Computed values

## PdNi2 (C2/c), +1.6% biaxial strain in the (010) plane, other dimensions held
PET-OMat-S (machine-learned potential) results
E_strain: 8.223 meV/atom
average in-plane stress (tensile positive): 6.278 GPa

## Ba2ScGaO4F2 (I4/mmm, No. 139)
DFT-LDA results
ΔHf: -3.33 eV/atom

## W7Co (Cmmm, No. 65)
DFT-LDA results
computed E_gap: 0.00 eV

## MgZnO2 (Ima2, No. 46)
vdW-DF-C09 results
directionally averaged hole effective mass (harmonic mean): 0.776 m₀

## Al3PAs2 (P3m1, No. 156)
DFT (PBEsol) results
polycrystalline transverse sound velocity: 3.553 km s⁻¹
elastic-constant Debye temperature TD: 419.7 K

## GaSc5N6 (P-6m2, No. 187)
HSE06 hybrid DFT results
computed Eg (direct): 2.606 eV

## AgScV2O6 (P4/mmm, No. 123)
DFT (PBE) results
remark: doubtful
net spin moment: 0.18 μB/atom

## cubic strontium disilicide
r2SCAN meta-GGA results
shear modulus (VRH average): 35.37 GPa
Hill Young's modulus EH: 89.47 GPa
C11: 92.01 GPa
C12: 49.15 GPa
C44: 49.48 GPa
Poisson's ratio νH in the Hill approximation: 0.265

## TiTaGe2 (Amm2, No. 38)
DFT (PBEsol) results
a: 8.406 Å
lattice parameter c: 5.115 Å
crystal density: 9.639 g/cm^3
nearest-neighbor distance averaged over all atoms: 2.698 Å

## WMo2S4TeSe, isolated sheet, biaxial strain ε∥ = +1.5%
PBE0@PBE results
computed E_gap: 2.71 eV

## CsCl-type cobalt aluminide
AM05 results
density of states within about 0.2 eV of the Fermi energy: 0.425 states/eV per atom
average vF: 3.283 10⁵ m/s

## akimotoite (magnesium metasilicate) (R-3, No. 148)
DFT (PBE) results
softest optical mode frequency at q = 0 (negative if unstable): 271.0 1/cm
mean clamped-ion dielectric constant: 3.152
long-wavelength index of refraction (isotropic average): 1.776
measured: MgSiO3 (Pbca): electronic permittivity = 2.76 (along a, 60 K, polarised infrared reflectance); MgSiO3 (clinoenstatite): refractive index = 1.66 (at 589 nm, single listed index)

## NaNbO2S (P4/mmm)
DFT (PBEsol) results
softest optical mode frequency at q = 0 (negative if unstable): -191.7 1/cm

## Zr2GeSiO8 (P3m1)
DFT (PBEsol) results
ΔHf: -2.59 eV/atom

## W3TaS4Se4 (P3m1, No. 156)
PBE+D3(BJ) results
atomic volume: 18.9 A^3/atom

## WMoO4 (P-3m1, No. 164)
PBE+D3(BJ) results
directionally averaged hole effective mass (harmonic mean): 0.542 m₀
shear modulus (VRH average): 58.21 GPa
Hill Young's modulus EH: 147.6 GPa
C11: 504.9 GPa
C12: 174.1 GPa